Simulation summary

* Pb7ZnI16 [C2/m, monoclinic]: rev-vdW-DF2 volume 41.5 Å³/atom
* 1T-TiS2: r²SCAN+D4 volume 19.5 Å³/atom; vs lab value: volume 19.14 Å³/atom (diffraction)
* CsLi4GaO4 [C2, monoclinic]: DFT (r2SCAN) volume 11.9 Å³/atom
* ThSnF6 [P2_1/m, monoclinic]: r²SCAN+rVV10 volume 14.0 Å³/atom